Within PBEsol, orthorhombic Cr₄FeMgO₈ (Imm2) (uniaxial [100] strain of -0.75%) is found to have a maximum site-projected spin moment of 3.528 Bohr magnetons.

Within PBE, BiMn2VO7 (Cm) is found to have a maximum site-projected spin moment of 3.597 Bohr magnetons.

Within PBE+U, orthorhombic NiAgRbF₅ (Imma) is found to have a maximum site-projected spin moment of 1.810 Bohr magnetons.

monoclinic Fe₃MnTl₄O₈ (C2/m) was studied in PBE+U, where its maximum site-projected spin moment equals 4.270 Bohr magnetons.

When MnMgO3 (R-3) is measured, the ordered moment is 2.527 μB (for Mn, 3 K, powder neutron diffraction). Within HSE06, MnMgO₃ ilmenite (remark: not the ground state) is found to have a maximum site-projected spin moment of 2.670 Bohr magnetons.

An ultrathin sheet of chromium phosphorus tetrasulfide (-0.5% in-plane biaxial strain) was studied in PBEsol, where its maximum site-projected spin moment equals 2.601 Bohr magnetons, its E_strain equals 0.536 meV per atom and its mean in-plane stress (σxx + σyy)/2 (negative in compression) equals -0.370 N/m.

Within PBE+U, monoclinic VBi₂CoO₆ (C2/c) is found to have a maximum site-projected spin moment of 2.710 Bohr magnetons.

Within PBEsol+U, trigonal Mn₂EuSb₂ (P3m1) (pressurized to 6 GPa) is found to have a maximum site-projected spin moment of 6.722 Bohr magnetons.

hexagonal Fe₂BaS₄ (P6₃22) (uniaxial [112̄0] strain of -1%) was studied in PBEsol, where its maximum site-projected spin moment equals 2.690 Bohr magnetons, its E_strain equals 0.392 meV per atom and its uniaxial stress σ (positive in tension) equals -0.430 GPa.

Within PBE, cubic Co₃Fe₈Si₅ (Pm3̄m) is found to have a maximum site-projected spin moment of 1.740 Bohr magnetons.

cubic Ga₃Nd (Pm3̄m) (-1.6% isotropic strain within the (001) plane) was studied in r2SCAN+rVV10 (remark: doubtful: differences from other cells or methods may come from unequal k-meshes, smearings or other settings), where its maximum site-projected spin moment equals 3.051 Bohr magnetons.

Within r2SCAN, tetragonal ZnMnTe₂ (P4̄m2) is found to have a maximum site-projected spin moment of 4.224 Bohr magnetons.

orthorhombic VCdKF₇ (Cmcm) was studied in r2SCAN, where its maximum site-projected spin moment equals 1.000 Bohr magnetons.

Experiment gives unstrained Cr2O3 (corundum, R-3c) an ordered moment of 2.8 μB (for Cr, neutron diffraction). Cr2O3 (R-3c) (-0.5% biaxial strain in the (11-20) plane) was studied in PBE, where its maximum site-projected spin moment equals 2.808 Bohr magnetons.

Within PBE, orthorhombic HFeSe₂ (Pnnm) is found to have a maximum site-projected spin moment of 0.821 Bohr magnetons.

When unstrained NiO (NaCl type, rhombohedrally distorted, R-3m) is measured, the ordered moment is 1.8 μB (for Ni). rhombohedral nickelous oxide (R3̄m) (uniaxial [112̄0] strain of -1.5%) was studied in LDA, where its maximum site-projected spin moment equals 1.172 Bohr magnetons.

monoclinic Mo₂F₅ (C2/c) (at the lattice parameters of Cr₂F₅) was studied in PBEsol (remark: doubtful), where its maximum site-projected spin moment equals 2.009 Bohr magnetons.

tetragonal MnPd₂O₄ (I4₁/amd) was studied in PBE+U, where its maximum site-projected spin moment equals 4.470 Bohr magnetons.

When Fe2Sr3O5 (Immm) is measured, the ordered moment is 2.76 μB (for Fe, 1.4 K, neutron powder diffraction). Within PBE+U, orthorhombic Fe₂Sr₃O₅ (Immm) is found to have a maximum site-projected spin moment of 3.680 Bohr magnetons.

Within PBE, Hf3Zr2NiSn3 (P63/mcm) is found to have a maximum site-projected spin moment of 0.000 Bohr magnetons.

BaMn7O12 (Im-3) was studied in PBE+U, where its maximum site-projected spin moment equals 4.010 Bohr magnetons.

Experiment gives unstrained BiFeO3 (R3c) an ordered moment of 3.8 μB (for Fe, approximate). Within PW91, rhombohedral bismuth iron oxide (+1.5% isotropic strain within the (0001) plane) is found to have a maximum site-projected spin moment of 3.709 Bohr magnetons.

Within PBE+U, monoclinic Gd₂EuF₈ (C2/m) is found to have a maximum site-projected spin moment of 6.840 Bohr magnetons.

monoclinic MoV₂KO₈ (C2/m) was studied in r2SCAN, where its maximum site-projected spin moment equals 0.560 Bohr magnetons.

Within revPBE, cubic zinc chromite (Fd3̄m) (ferromagnetically ordered) is found to have a maximum site-projected spin moment of 3.041 Bohr magnetons.

Within PBE, cubic Ni₁₆Hf₆Si₇ (Fm3̄m) is found to have a maximum site-projected spin moment of 0.000 Bohr magnetons.

Within vdW-DF-C09, tetragonal PdCo₄Fe₅ (P4/mmm) (+1% isotropic strain within the (001) plane) is found to have a maximum site-projected spin moment of 2.931 Bohr magnetons.

Within PBE+U, rhombohedral Fe₂V₃NaO₈ (R3m) is found to have a maximum site-projected spin moment of 4.280 Bohr magnetons.

monoclinic CoMn₂PO₇ (Cm) was studied in r2SCAN, where its maximum site-projected spin moment equals 3.740 Bohr magnetons.

orthorhombic RbGeVO₄ (Pna2₁) was studied in r2SCAN, where its maximum site-projected spin moment equals 1.820 Bohr magnetons.

In experiments on Mn7LaO12 (C2/m), the ordered moment is 3.86 μB (for Mn, the largest, on the A-site manganese, at 1.5 K, by neutron diffraction, on a powder). Within PBE+U, monoclinic Mn₇LaO₁₂ is found to have a maximum site-projected spin moment of 4.050 Bohr magnetons.

As measured, SrMnO3 (Pm-3m) has an ordered moment of 2.6 μB (cubic, for Mn, 77 K). Within r2SCAN, SrMnO3 (Pm-3m) (remark: not the ground state) is found to have a maximum site-projected spin moment of 2.707 Bohr magnetons.